{"formula": "Bi2HgSi", "sg": "P3m1, trigonal", "case": "at 6 GPa", "xc": "DFT-PBEsol", "lattice parameter a [angstrom]": 4.284, "density ρ [g/cm³]": 8.938, "mean NN distance [angstrom]": 2.641, "shortest bond length from Hg to its first coordination sphere [angstrom]": 2.751, "maximum first-shell Hg–neighbour separation r_max [angstrom]": 2.767, "dilatation ΔV/V [%]": -11.40}
{"formula": "theta-Al2O3", "case": "under uniaxial strain of +1.6% in the [010] direction, other dimensions fixed", "xc": "BLYP+D3(BJ)", "effective mass of electrons [m0]": 0.40}
{"formula": "Mg4O8SiSn", "sg": "P3m1, trigonal", "xc": "DFT-PBEsol", "static εr": 10.8}
{"formula": "CdSSeZn", "sg": "P3m1, trigonal", "xc": "DFT-PBEsol", "lattice parameter a [angstrom]": 4.009, "unit-cell edge length c [angstrom]": 6.716, "density ρ [g/cm³]": 5.130, "mean NN distance [angstrom]": 2.437}
{"formula": "α-B", "sg": "R-3m, rhombohedral", "case": "shear strain of +1.2% between the [1-100] and [0001] directions", "xc": "CHGNet 0.3.0 (machine-learned potential)", "E_strained − E_unstrained [meV per atom]": 0.349, "shear stress [GPa]": 1.411}
{"formula": "ZrTiSe4", "sg": "P2/m", "case": "-2.4% biaxial strain in the (100) plane", "xc": "r²SCAN+D3(BJ)", "V/N [Å^3/atom]": 22.8, "experiment": "unstrained ZrTiSe4 (P2/m): volume = 23.13 Å³/atom (diffraction)"}
{"formula": "Br10CoY6", "sg": "P-1, triclinic", "case": "uniaxially strained by -2% along [100]", "xc": "DFT-PBE", "remark": "doubtful: the cells may differ in a second way, such as a distortion that only some of them made, so their differences needn't come from the stated change", "magnetic moment per atom [μ_B/atom]": 0.06}
{"formula": "NSW4", "sg": "I-4m2, tetragonal", "xc": "PET-MAD-S 1.6 (machine-learned potential)", "remark": "without LO-TO splitting", "highest-frequency Γ mode without LO–TO splitting [cm-1]": 430}
{"formula": "GeSi2Sn", "sg": "P-4m2, tetragonal", "xc": "PET-MAD-S 1.6 (machine-learned potential)", "remark": "without LO-TO splitting", "highest-frequency Γ mode without LO–TO splitting [cm-1]": 377}
{"formula": "AgIn", "sg": "P4/mmm", "case": "+3.6% biaxial strain in the (001) plane", "xc": "DFT-PBE", "remark": "doubtful", "average Fermi velocity [10⁵ m/s]": 11.59, "E_strained − E_unstrained [meV per atom]": 9.905}
{"formula": "RbFePBr", "sg": "Cc", "xc": "revPBE", "remark": "doubtful", "electronic density of states near the Fermi level (within about 0.2 eV) [states/eV per atom]": 0.730}
{"formula": "phenacite-type Ge3N4", "xc": "HSE06@PBE", "calculated VBM–CBM gap [eV]": 3.30}
{"formula": "CrInO3", "sg": "Pna21, orthorhombic", "case": "biaxially strained by +0.8% in the (100) plane", "xc": "DFT-PBE", "hole effective mass mh* harmonically averaged over directions [m0]": 2.541, "largest on-site spin moment [μ_B]": 2.818, "E_strained − E_unstrained [meV per atom]": 1.109, "average of the two in-plane principal stresses (tension taken as positive) [GPa]": 2.333, "experiment": "CrInO3 (Pnma): ordered moment = 2.5 μB (for Cr, at 1.5 K, by neutron diffraction, on a polycrystal)"}
{"formula": "PdAgAuIn", "sg": "P3m1", "xc": "DFT (r2SCAN)", "remark": "doubtful: it includes the strain energy of another functional's geometry", "formation energy [eV atom⁻¹]": -0.14}
{"formula": "ZrSiO4", "sg": "Cmmm", "case": "on the lattice of TiSiO4", "xc": "GW (G0W0 from PBE)", "calculated lowest direct bandgap [eV]": 3.077}
{"formula": "In5P4Sb", "sg": "I-4m2, tetragonal", "case": "uniaxially strained by -2% along [100]", "xc": "GFN1-xTB (tight binding)", "V/N [Å^3/atom]": 27.7}
{"formula": "Ge2SeTe", "sg": "Cm, monoclinic", "case": "uniaxially strained by -0.75% along [010]", "xc": "DFT (r2SCAN)", "V/N [Å^3/atom]": 26.0}
{"formula": "FePI", "sg": "Pmn21", "xc": "DFT (r2SCAN)", "hole effective mass mh* harmonically averaged over directions [m0]": 0.635}
{"formula": "AgBi2In", "sg": "P-6m2, hexagonal", "xc": "SCAN", "V/N [Å^3/atom]": 28.3}
{"formula": "Pb5SSe4", "sg": "Immm, orthorhombic", "case": "uniaxially strained by +1.2% along [001]", "xc": "GFN1-xTB (tight binding)", "V/N [Å^3/atom]": 25.5}
{"formula": "K2SbNbO6", "sg": "Pm", "xc": "DFT-PBEsol", "remark": "doubtful: it relaxed to a cell whose proportions differ from the given one's by over 8%", "speed of sound (shear waves, polycrystal) [km/s]": 4.452, "Debye temperature from elastic constants [K]": 629.7}
{"formula": "rock-salt NTi", "sg": "Fm-3m, cubic", "case": "biaxially strained by +1% in the (110) plane", "xc": "PET-MAD-S 1.6 (machine-learned potential)", "E_strained − E_unstrained [meV per atom]": 2.934, "average of the two in-plane principal stresses (tension taken as positive) [GPa]": 4.828}
{"formula": "Cl4Cs6O", "sg": "R-3c, rhombohedral", "case": "(0001) in-plane biaxial strain of +2%, no out-of-plane cell relaxation", "xc": "MACE-MPA-0 (machine-learned potential)", "E_strained − E_unstrained [meV per atom]": 2.773, "average of the two in-plane principal stresses (tension taken as positive) [GPa]": 0.525}
{"formula": "C4Hf2SiW", "sg": "P3m1, trigonal", "xc": "rSCAN", "electronic density of states near the Fermi level (within about 0.2 eV) [states/eV per atom]": 0.360}
{"formula": "Al4As5Ga", "sg": "Cm, monoclinic", "case": "uniaxially strained by -1% along [001]", "xc": "DFT (r2SCAN)", "V/N [Å^3/atom]": 22.7}
{"formula": "Ga4InN5", "sg": "I-4, tetragonal", "xc": "DFT-PBEsol", "elastic stiffness coefficient c13 [GPa]": 139.7, "elastic stiffness coefficient c33 [GPa]": 248.2, "elastic stiffness coefficient c44 [GPa]": 133.6, "isotropic Poisson ratio (VRH)": 0.276, "empirically predicted hardness HV [GPa]": 13.94, "longitudinal acoustic velocity (polycrystalline average) [km/s]": 6.847}
{"formula": "NbRuS4", "sg": "P21/c, monoclinic", "case": "at 5 GPa", "xc": "DFT-PBEsol", "V/N [Å^3/atom]": 15.9}
{"formula": "α-CdO4S", "sg": "Pmn21, orthorhombic", "case": "biaxially strained by +1% in the (100) plane", "xc": "DFT-PBE", "lattice parameter a [angstrom]": 6.539, "unit cell dimension b [angstrom]": 4.906, "unit-cell edge length c [angstrom]": 4.936, "density ρ [g/cm³]": 4.372, "mean NN distance [angstrom]": 1.621, "shortest bond length from S to its first coordination sphere [angstrom]": 1.477, "experiment": "CdO4S (Pmn21): a = 6.558, b = 4.698, c = 4.719 Å (diffraction, on the paper's own axes); unstrained CdO4S (Pmn21): density = 4.7 g/cm³ (288 K)"}
{"formula": "AsIn3NSb", "sg": "P3m1, trigonal", "case": "biaxially strained by +1.6% in the (0001) plane", "xc": "DFT-PBEsol", "(0001) out-of-plane strain [%]": -1.069}
{"formula": "B4W", "sg": "Immm, orthorhombic", "case": "biaxially strained by +1.5% in the (001) plane", "xc": "DFT (r2SCAN)", "electronic density of states near the Fermi level (within about 0.2 eV) [states/eV per atom]": 0.081, "E_strained − E_unstrained [meV per atom]": 7.765, "average of the two in-plane principal stresses (tension taken as positive) [GPa]": 9.383}
{"formula": "Fe3Pt4Ni5", "sg": "Amm2", "case": "+4.5% biaxial strain in the (010) plane, other dimensions held", "xc": "DFT-PBEsol", "magnetic moment per atom [μ_B/atom]": 1.20}
{"formula": "Li2Mn3O8V", "sg": "Cmc21, orthorhombic", "xc": "PBE+U", "lattice parameter a [angstrom]": 6.024, "unit cell dimension b [angstrom]": 9.972, "unit-cell edge length c [angstrom]": 9.623}